Calculated properties

InGaBAlP4 (Pm) (-2.4% uniaxial strain along [001]) was studied in LDA, where its volume equals 18.5 Å³ per atom.
Li2NaRbTe2 (No. 99) was studied in PBEsol, where its volume equals 29.4 Å³ per atom.
Cu3AgCl4 (I-42m) was studied in r2SCAN, where its volume equals 20.9 Å³ per atom.
Within WC, Al2GaAs3 (No. 119) (pressurized to 3 GPa) is found to have a volume of 22.3 Å³ per atom.
Within HSE06, Ni2PtW (No. 119) is found to have a volume of 12.7 Å³ per atom.
Within PBEsol, Pd3Ti2Mg (No. 123) is found to have a volume of 15.2 Å³ per atom.
Within PBEsol, ThCa2S4 (No. 65) (uniaxially strained by -3% along [001]) is found to have a volume of 26.2 Å³ per atom.
K2NiF4-type MgRb2F4 (No. 139) (uniaxially strained by +3% along [100]) was studied in LDA, where its volume equals 15.4 Å³ per atom.
LiH (lithium hydride) (No. 160) (-3% biaxial strain parallel to (0001)) was studied in r2SCAN+D4, where its volume equals 7.6 Å³ per atom. Experimentally, unstrained LiH (Fm-3m) has a volume of 8.16 Å³/atom (diffraction).
AlGa2P2As (No. 164) (pressurized to 3 GPa) was studied in optPBE-vdW, where its volume equals 17.5 Å³ per atom.
Within PET-OMAD-S (machine-learned potential), Pt2MoW (No. 25) is found to have a volume of 15.0 Å³ per atom.
Hf2SiGeO8 (I-4m2) was studied in LDA, where its volume equals 10.9 Å³ per atom.
Within PBEsol, HfNiCu (I4mm) is found to have a volume of 14.1 Å³ per atom.
V2MoS6 (No. 148) (uniaxially strained by +0.8% along [11-20]) was studied in LDA, where its volume equals 16.0 Å³ per atom.
Within PBEsol, OsHfP (No. 189) is found to have a volume of 14.8 Å³ per atom.
Ca4N2HI (No. 166) was studied in PBEsol+D3, where its volume equals 18.3 Å³ per atom.